DFT results

Task: estimate the vdW-DF3-opt2 result for HfTiZn (space group P4/nmm, #129).
Answer: formation energy from the elements -0.17 eV atom⁻¹

Task: estimate the r2SCAN result for TaAuPtPd (space group I-4m2, #119).
Answer: formation energy from the elements -0.39 eV atom⁻¹

Q: What does SevenNet-l3i5 (machine-learned potential) give for Si5C3SnGe (space group Cm, #8)?
A: The formation energy from the elements is 0.14 eV atom⁻¹.

Task: estimate the MS1 result for Ta3Nb2W (space group Cmmm, #65).
Answer: formation energy from the elements -0.03 eV atom⁻¹

Task: estimate the rMS-RPBEl result for Pd5AuCu2 (space group I4/mmm, #139) (remark: doubtful: it includes the strain energy of another functional's geometry).
Answer: formation energy from the elements -0.07 eV atom⁻¹

Task: estimate the HSE06 result for Ge3S4Te2 (space group P3m1, #156) (remark: doubtful: it includes the strain energy of another functional's geometry).
Answer: formation energy from the elements -0.04 eV atom⁻¹

Q: What does OFR2 give for PtAlSi (space group F-43m, #216)?
A: The formation energy from the elements is -0.75 eV atom⁻¹.

Q: What does PBEsol give for Y2InAlN4 (space group P3m1)?
A: The formation energy from the elements is -1.05 eV atom⁻¹.

Q: What does OFR2 give for MoIr4Al5 (space group P4/mmm)?
A: The formation energy from the elements is -0.77 eV atom⁻¹.

Task: estimate the PBEsol result for ZrAuCuZn (space group F-43m, #216).
Answer: formation energy from the elements -0.36 eV atom⁻¹

Q: What does PBEsol give for Ga4P2AsSb (space group P-4m2, #115)?
A: The formation energy from the elements is -0.26 eV atom⁻¹.

Task: estimate the PET-OMat-S (machine-learned potential) result for Ca3Sn (space group Pm-3m, #221).
Answer: formation energy from the elements -0.43 eV atom⁻¹

Q: What does HSE06 give for Nb3Ni (space group Pm-3n, #223)?
A: The formation energy from the elements is -0.03 eV atom⁻¹.

Task: estimate the HSE06 result for SrGaBS4 (space group P4/nbm, #125).
Answer: formation energy from the elements -1.17 eV atom⁻¹

Task: estimate the PBEsol result for Rh2PdAl (space group P4/mmm, #123).
Answer: formation energy from the elements -0.46 eV atom⁻¹

Q: What does BEEF-vdW give for zircon-type hafnium(IV) silicate?
A: The formation energy from the elements is -3.23 eV atom⁻¹.
Measurements on it find a formation enthalpy of -2050 kJ/mol (powder, 298 K, drop solution calorimetry).